Q: What does r2SCAN meta-GGA give for Nb₂V (I4/mmm)?
A: The average DOS within approximately ±0.2 eV of the Fermi level is 1.530 states/eV per atom and the average Fermi velocity is 4.013 10⁵ m/s.

Task: estimate the r2SCAN meta-GGA result for CuNi₅ (P4/mmm) (on the lattice of Ni5Ag).
Answer: nearest-neighbor distance averaged over all atoms 2.512 Å and avg. NN distance at the Cu site (12 neighbors) 2.580 Å

Q: What does r2SCAN meta-GGA give for GaAlNP (P3m1) (-0.75% uniaxial strain along [11-20])?
A: The lowest zone-center optical phonon frequency (negative if imaginary) is 73.24 cm⁻¹.

Q: What does MACE-MPA-0 (machine-learned potential) give for ferroelectric NbLiO₃?
A: The cell volume per atom is 11.2 Å³ per atom.
As measured, it has a volume of 10.62 Å³/atom (diffraction).